monoclinic TaHfS₂Se₂ in P2/m, #10
functional: rev-vdW-DF2
volume per atom: 21.8 Å³ per atom

Sr2AgSbO6 in I4/m
functional: r2SCAN
volume per atom: 13.4 Å³ per atom

Hf$_{3}$Co$_{6}$B$_{3}$SiGe$_{2}$ in Fmm2, #42
functional: r²SCAN+rVV10
volume per atom: 11.7 Å³ per atom

Zr$_{2}$Co$_{2}$Au in P4/mbm, #127
functional: PBEsol
volume per atom: 15.6 Å³ per atom

germanium(II) telluride in R$\bar{3}$m, #166
functional: rVV10
volume per atom: 30.0 Å³ per atom
lab value: GeTe (Fm-3m): volume = 26.81 Å³/atom (diffraction)

ScRuIn in I4mm, #107
functional: r²SCAN+D3(BJ)
volume per atom: 17.8 Å³ per atom

Cd5ZnTe6 in P31m
functional: PBEsol
volume per atom: 33.0 Å³ per atom

Fe$_{4}$TeSe$_{3}$S$_{4}$ in Cm, #8
functional: PBEsol
volume per atom: 15.3 Å³ per atom

Y$_{6}$Ir$_{3}$CoNi$_{2}$Zn$_{3}$ in Imm2, #44
functional: r2SCAN
volume per atom: 19.2 Å³ per atom

CaFeCoC2 in I-4m2
functional: r2SCAN
volume per atom: 11.5 Å³ per atom

La$_{2}$RhSe in R$\bar{3}$m, #166
functional: PET-OMat-S (machine-learned potential)
volume per atom: 27.9 Å³ per atom

Ag4Hf2S4TeSe in Cm
functional: HSE06
volume per atom: 24.4 Å³ per atom